DFT results

crystal, space group, system, method, average volume per atom [Å³ per atom], lab value
hexagonal Ca-Pt compound CaPt5, "P6/mmm, hexagonal", -, DFT-LDA, 17, -
rhombohedral sodium indium selenide (NaInSe2), "R-3m, rhombohedral", -, GGA-PBEsol, 24, volume = 23.79 Å³/atom (diffraction)
NaInO2, P63/mmc, -, SCAN, 15, -
cubic aluminum, "Fm-3m, cubic", -1% uniaxial deformation along [110], revPBE, 16, unstrained Al (Fm-3m): volume = 16.60 Å³/atom (diffraction)